Computed values

* Co₈Nb₂MoTi (P3m1, No. 156): PBEsol (remark: doubtful) magnetic moment 0.21 μ_B/atom
* Mo₃Eu₂Si₄ (P2₁/c, No. 14): PBE+U magnetic moment 1.53 μ_B/atom
* MnSrNaO₃ (Cmce, No. 64): PBE+U magnetic moment 0.67 μ_B/atom
* Fe₂CsF₅ (C2/c, No. 15): PBE+U magnetic moment 0.00 μ_B/atom
* 2H-BaMnO3 (P63/mmc), spins ferromagnetic: PBEsol magnetic moment 0.60 μ_B/atom
* CrPS₄ (C2/m, No. 12), -0.75% biaxial strain in the (001) plane: r2SCAN magnetic moment 0.50 μ_B/atom
* Ni₅CoFeMn (P4/mmm, No. 123), on the lattice of MnFePtNi5: r2SCAN (remark: doubtful) magnetic moment 1.52 μ_B/atom
* BiNd₂O₂ (I4/mmm, No. 139), +2% biaxial strain in the (001) plane, other dimensions held: PBEsol magnetic moment 1.23 μ_B/atom
* Ni₅PtMn₂ (P4/mmm, No. 123): PBEsol magnetic moment 1.16 μ_B/atom
* ordered MnGa₀.₇₅Al₀.₂₅ (Pmmm, No. 47), on the lattice of Ti4Ga3Al: rev-vdW-DF2 magnetic moment 1.36 μ_B/atom
* NbEu₂C₂ (P4₂/mnm, No. 136): PBE+U magnetic moment 2.98 μ_B/atom
* MnCoPtNi (Imma), -2% biaxial strain in the (001) plane: WC magnetic moment 1.14 μ_B/atom
* ordered CuMnAs₀.₅Sb₀.₅ (P4mm, No. 99): PBE (remark: not the ground state) magnetic moment 1.20 μ_B/atom
* MnTe (Cmc2₁, No. 36): r2SCAN0 magnetic moment 0.00 μ_B/atom
* Sn₂CoLi₆ (P6̄2m, No. 189), on the lattice of Li6CoBi2: PBEsol magnetic moment 0.12 μ_B/atom
* PbAgCoFe (F4̄3m, No. 216): PBEsol magnetic moment 1.08 μ_B/atom
* CrFe₂O₄ (C2/c, No. 15), on the lattice of Mn2CrO4: vdW-DF-cx magnetic moment 0.36 μ_B/atom; vs experiment: unstrained CrFe2O4 (spinel, Fd-3m): saturation moment per atom = 0.343 μB
* Al₃Fe₂LiO₈ (R3m, No. 160): PBE+U magnetic moment 0.00 μ_B/atom
* Nb6V3Ni3C2 (Imm2): PBE magnetic moment 0.00 μ_B/atom
* VCuKN₂ (P4̄m2, No. 115): LDA magnetic moment 0.03 μ_B/atom
* NiPtMnFe₃ (P4mm, No. 99), -2.25% biaxial strain in the (001) plane: r2SCAN magnetic moment 2.05 μ_B/atom
* CoRu₇ (Pmmm, No. 47): PBEsol magnetic moment 0.16 μ_B/atom
* K6Ni2O5 (C2/m): PBE+U magnetic moment 0.00 μ_B/atom
* CrInSrF₆ (P3̄1c, No. 163): PBE+U magnetic moment 0.33 μ_B/atom
* Ni₅PtFeMn (Imma, No. 74): PBEsol magnetic moment 1.20 μ_B/atom
* Co₂B (I4/mcm, No. 140), +2% biaxial strain in the (001) plane: LDA (remark: doubtful) magnetic moment 0.45 μ_B/atom; vs experiment: unstrained Co2B (I4/mcm): saturation moment per atom = 0.5222 μB (single crystal, easy-axis spontaneous magnetization from Arrott-Belov plots)
* Mn2PBr (P3m1): LDA (remark: doubtful: the cell isn't fully relaxed) magnetic moment 0.05 μ_B/atom
* VW2NbS8 (Pmm2), +1.5% biaxial strain in the (010) plane: vdW-DF-C09 magnetic moment 0.00 μ_B/atom
* NaCrO2 (C2/m), +3% uniaxial strain along [001], other dimensions held: r2SCAN magnetic moment 0.00 μ_B/atom
* Ni₈CN (P4/mmm, No. 123), spins ferromagnetic: PBE (remark: doubtful) magnetic moment 0.25 μ_B/atom
* Fe₃RuN (C2, No. 5): r2SCAN+rVV10 magnetic moment 1.59 μ_B/atom
* Fe₆ZrGe₆ (P6/mmm, No. 191), +2.4% biaxial strain in the (11-20) plane: SCAN magnetic moment 1.14 μ_B/atom